Computed values

Within r2SCAN, orthorhombic CsF5MgTl2 in Immm, orthorhombic is found to have a volume of 18.9 Å³/atom.

CoTa4S8 in P63/mmc was studied in r2SCAN, where its volume equals 17.8 Å³/atom.

Within r2SCAN, monoclinic AuPd in P2/m, monoclinic is found to have a volume of 16.2 Å³/atom.

rhombohedral AgF7In2 in R-3m, rhombohedral was studied in r2SCAN, where its volume equals 13.3 Å³/atom.

Within r2SCAN, 54R-ZnS in R3m is found to have a volume of 19.6 Å³/atom. Experimentally, it has a volume of 19.78 Å³/atom (diffraction).

tetragonal CrF7Rb3 in P4/mbm, tetragonal was studied in r2SCAN+U, where its volume equals 17.2 Å³/atom. When it is measured, the volume is 17.53 Å³/atom (diffraction).

KB3N2H12 in Cmcm was studied in r2SCAN, where its volume equals 9.9 Å³/atom. Measurements on it find a volume of 9.32 Å³/atom (298 K, diffraction).

orthorhombic CuK2MnS4 in Fddd, orthorhombic was studied in r2SCAN, where its volume equals 24.3 Å³/atom.

Within r2SCAN, monoclinic AgAl4Ga in P2/c, monoclinic is found to have a volume of 16.7 Å³/atom.

Within r2SCAN, monoclinic N2STe2Y4 in C2/m, monoclinic is found to have a volume of 23.3 Å³/atom.

triclinic Au2Pd3Pt2 in P-1, triclinic was studied in r2SCAN, where its volume equals 15.7 Å³/atom.

Within r2SCAN, La6Ga11NbO28 in C2 is found to have a volume of 13.1 Å³/atom.

Within r2SCAN, ScPd2In2 in P-3m1 is found to have a volume of 19.9 Å³/atom.

Within r2SCAN+rVV10, Sn5Te6 in C2/m is found to have a volume of 32.1 Å³/atom.

Within r2SCAN+U, triclinic O18Pu5Sr5 in P-1, triclinic is found to have a volume of 15.1 Å³/atom.

triclinic C18H13Br3N2O in P-1, triclinic was studied in r2SCAN+rVV10, where its volume equals 11.4 Å³/atom.

monoclinic P4V in C2/m, monoclinic was studied in r2SCAN, where its volume equals 16.0 Å³/atom.

orthorhombic HfMn10Si2 in Cmcm, orthorhombic was studied in r2SCAN, where its volume equals 13.8 Å³/atom.

Y4Sc3S8 in C2/m was studied in r2SCAN, where its volume equals 20.8 Å³/atom.

monoclinic C18H16O3 in P21, monoclinic was studied in r2SCAN+rVV10, where its volume equals 8.9 Å³/atom.

orthorhombic BaInSn2 in Pnma, orthorhombic was studied in r2SCAN, where its volume equals 33.4 Å³/atom.

orthorhombic As4Ba3Ni4 in Pmmm, orthorhombic was studied in r2SCAN, where its volume equals 21.5 Å³/atom.

Within r2SCAN+rVV10, Sr3Ca3TiS8 in R-3m is found to have a volume of 25.3 Å³/atom.

Within r2SCAN, cubic F6Fr2KLa in Fm-3m, cubic is found to have a volume of 23.2 Å³/atom.

LiAcMgPt2 in I-4m2 was studied in r2SCAN, where its volume equals 21.1 Å³/atom.

triclinic C8H9NO6 in P-1, triclinic was studied in r2SCAN+rVV10, where its volume equals 8.9 Å³/atom. As measured, it has a volume of 9.61 Å³/atom (296 K, diffraction).

Within r2SCAN, orthorhombic Ge4Rh4Sr3 in Immm, orthorhombic is found to have a volume of 21.0 Å³/atom.

Within r2SCAN, rhombohedral Cr2O8SrTl2 in R-3m, rhombohedral is found to have a volume of 15.8 Å³/atom.

monoclinic Cl8I2Os in C2/m, monoclinic was studied in r2SCAN+rVV10, where its volume equals 29.4 Å³/atom.

Within r2SCAN, Zr2BeAs in P21/m is found to have a volume of 17.0 Å³/atom.

Within r2SCAN+rVV10, Y3HfSb5 in P63/mcm is found to have a volume of 25.7 Å³/atom.

orthorhombic HfTiZn3 in Cmcm, orthorhombic was studied in r2SCAN, where its volume equals 16.2 Å³/atom.